First-principles data

| Formula | Symmetry | Case | Functional | Remark | Result | measured |
|---|---|---|---|---|---|---|
| CdSn₄Se₅ (100) surface | I4/m | 18.6 Å slab | sX-LDA | doubtful: the cells may differ in a second way, such as a distortion that only some of them made, so their differences needn't come from the stated change | calculated direct band gap 1.127 eV | - |
| NaAlSe₂ (010) surface | C2/c | 8.8 Å slab | HSE06 | - | calculated direct band gap 3.802 eV | - |
| ScInN2 | P3m1 | (11-20) surface, 3.6 Å film | r2SCAN | - | calculated direct band gap 1.645 eV | - |
| In3GaN2As2 | Cm | (010) surface, 7.7 Å film | PBEsol | - | calculated direct band gap 0.725 eV | - |
| SnGe₅ (010) surface | P2₁/m | H-terminated 4.1 Å slab | HSE06 | - | calculated direct band gap 2.662 eV | - |
| LaInOSe₂ (101) surface | P4/nmm | 7.8 Å slab | HSEsol | - | calculated direct band gap 2.252 eV | - |
| Ag₂HgSI₂ (100) surface | Cmc2₁ | 13.6 Å slab | HSE06 | - | calculated direct band gap 2.486 eV | - |
| Pb₂CdSTe₂ (112̄0) surface | P3̄m1 | 8.7 Å slab | HSEsol | - | calculated direct band gap 1.833 eV | - |
| Ba₅P₄ | Cmce | - | mBEEF | - | calculated direct band gap 1.632 eV | - |
| MgCdS₂ (010) surface | Pmc2₁ | 21.1 Å slab | HISS | - | calculated direct band gap 3.730 eV | - |
| Ag₂SnTe₃ (010) surface | Fdd2 | 13.5 Å slab | PBEsol | - | calculated direct band gap 0.427 eV | - |
| KLiS (112̄0) surface | P6₃/mmc | 4.2 Å slab | HSE06 | - | calculated direct band gap 2.931 eV | - |
| Ga2GeTe | I-42d | (110) surface, 16.8 Å film | r2SCAN+rVV10 | - | calculated direct band gap 0.905 eV | - |
| Zr₂NiS₄ (010) surface | Cm | 9.1 Å slab | HSE06 | - | calculated direct band gap 0.987 eV | - |
| InGaP₂ | P3m1 | - | PBEsol | - | calculated direct band gap 0.599 eV | InGaP2 (alloy, F-43m): band gap = 1.9 eV (295 K) |
| SnGe₄C (100) surface | I4̄m2 | H-terminated 3.8 Å slab | HISS | - | calculated direct band gap 1.045 eV | - |
| Mg2Cd3Se2Te3 | I-4m2 | (100) surface, 4.5 Å film | WC | - | calculated direct band gap 2.105 eV | - |
| FrLuSe₂ | - | thin film exposing the (112̄0) face, thickness t ≈ 8 Å (ordered-cell indices) | HSE06 | - | calculated direct band gap 2.807 eV | - |
| Sr₂HfPbO₆ | P2₁/c | - | HSE06 | - | calculated direct band gap 4.327 eV | - |
| Cd₄HgSTe₄ (112̄0) surface | R3m | 6.8 Å slab | PBEsol | - | calculated direct band gap 1.311 eV | - |
| Sr₄PbS₅ (100) surface | I4/mmm | 8.4 Å slab | HSE06 | - | calculated direct band gap 2.610 eV | - |
| ZnS₂C₂O₆F₆ | R3̄ | ultrathin sheet, 2-layer | r2SCAN+D3(BJ) | - | calculated direct band gap 6.924 eV | - |
| YHSe₂ | P2₁/m | ultrathin sheet, 2-layer | HSE06+D3 | - | calculated direct band gap 3.031 eV | - |
| Ba₂Ag₂AsSb | P6̄m2 | - | HISS | - | calculated direct band gap 0.665 eV; mh* (harmonic average over directions) 0.119 m0 | - |